## 2H-SiGe (11$\bar{2}$0) surface, H-passivated thin film, t = 5.9 Å
GGA-PBEsol results
CBM depth below vacuum: 3.0 eV

## ZnTe (space group I$\bar{4}$m2, no. 119), neutral vacant Zn site, +1.5% biaxial (001) strain, 32-atom supercell, Zn-rich conditions
MACE-MPA-0 (machine-learned potential) results
energy of formation: 1.7 eV

## WReS$_2$Te$_2$ (space group Pm, no. 6)
PBE+D3(BJ) results
net spin moment: 0.0 μB per atom

## Cu$_3$AgI$_4$ (space group P$\bar{4}$3m, no. 215)
r²SCAN results
remark: doubtful: it includes the strain energy of another functional's geometry
mixing energy relative to CuI and AgI in the F$\bar{4}$3m structure: 10.70 meV per atom

## GeSb2SeTe3 (space group R3m), sheet, 1 layer
rev-vdW-DF2 results
remark: doubtful
CBM depth below vacuum: 5.2 eV

## ferroelectric LiNbO3 (space group R3c), (11-20) surface, 7.6 Å film
HSE06@PBE results
calculated minimum direct band gap: 4.645 eV
lab value: bulk LiNbO3 (R3c): smallest direct gap 3.8 eV (single crystal, optical absorption)

## AlBN$_2$ (space group P3m1, no. 156), neutral H interstitial, biaxially strained by -1% in the (0001) plane, cell of 36 atoms
GGA-PBE results
net spin magnetization integrated over the cell: 1 μB
max. atomic spin moment m$_s$: 0.281 μB

## PdNiGeSi (space group Pmc21), (010) surface, 17.7 Å film
DFT-LDA results
mean nearest-neighbor separation: 2.332 angstrom
film thickness t from the outermost nuclear positions: 16.35 angstrom
smallest interatomic separation: 2.295 angstrom

## C54-TiSi$_2$ (0 0 1) surface, thickness t = 8.6 Å
GGA-PBE results
D(E) averaged from about 0.2 eV below to about 0.2 eV above E$_F$: 0.772 states/eV per atom

## In$_6$P$_5$As (space group Cm, no. 8)
GGA-PBEsol results
lowest optical-branch frequency at the BZ center (negative for an imaginary mode): 49.71 1/cm

## Sr$_3$CaHg$_2$Sn$_2$ (space group P$\bar{4}$m2, no. 115)
BLYP results
remark: doubtful: the gap is so narrow that the bands may be inverted
electron effective mass m*: 0.41 m₀

## Sb4S3Te3 (space group Cm), neutral S vacancy (site 2 of 3), 30-atom cell, from the pure elements
DFT-LDA results
remark: doubtful: it includes the strain energy of another functional's geometry
energy of formation: 2.3 eV

## Tl$_3$AsSeS$_2$ (space group Cm, no. 8)
MACE-MPA-0 (machine-learned potential) results
VRH shear modulus G: 3.86 GPa
polycrystalline Young's modulus (Hill): 10.39 GPa
highest zone-center phonon frequency of the computed cell: 327.0 1/cm
Hill-averaged Poisson ratio: 0.346
longitudinal sound speed in the polycrystalline material: 1.581 km s⁻¹
polycrystalline shear wave velocity: 0.767 km s⁻¹

## CaCl2 (space group Fm-3m)
HSEsol results
calculated band gap: 6.2 eV
lab value: CaCl2 (Pnnm): band gap 10.5 eV (single crystal, XPS and quantum yield)

## CoNiRu (0 1 0) surface (space group Imm2, no. 44), thickness t = 5.3 Å
DFT-LDA results
E$_{vac}$ − E$_F$: 5.0 eV

## 3R-TaS$_2$, freestanding sheet, N = 3 layers
rSCAN results
E$_{vac}$ − E$_F$: 6.1 eV
lab value: TaS2 (P63/mmc): work function 5.6 eV

## PbSb2O6-type SrSb2O6 (space group P-31m), (11-20) surface, 8.0 Å film
r²SCAN results
valence band maximum below the vacuum level: 7.4 eV

## Bi$_4$Se$_5$Te (space group C2/m, no. 12), freestanding sheet, N = 2 layers
DFT-LDA results
valence band maximum below the vacuum level: 5.7 eV

## PdNiSi (space group P$\bar{6}$2m, no. 189)
GGA-PBEsol results
D(E) averaged from about 0.4 eV below to about 0.4 eV above E$_F$: 0.274 states/eV per atom

## MnCoSb$_4$ (1 1 0) surface (space group P2/m, no. 10), thickness t = 11.4 Å
GGA-PBEsol results
calculated band gap: 0.0 eV

## HfSiO$_4$ (0 1 0) surface (space group Cmmm, no. 65), thickness t = 6.6 Å
GGA-PBE results
surface energy: 0.9 J m⁻²

## CuZnO2 (space group Pmma), (110) surface, 5.9 Å film
GGA-PBEsol results
surface energy: 0.4 J m⁻²

## In$_3$GaPSb$_3$ (space group Amm2, no. 38)
GGA-PBEsol results
calculated energy gap between occupied and unoccupied states: 0.000 eV

## BiSbSeTe$_2$ (space group R3m, no. 160), freestanding sheet, 1 layer thick
r2SCAN+D3(BJ) results
remark: doubtful: differences from other cells or methods may come from unequal k-meshes, smearings or other settings
electron effective mass m*: 0.11 m₀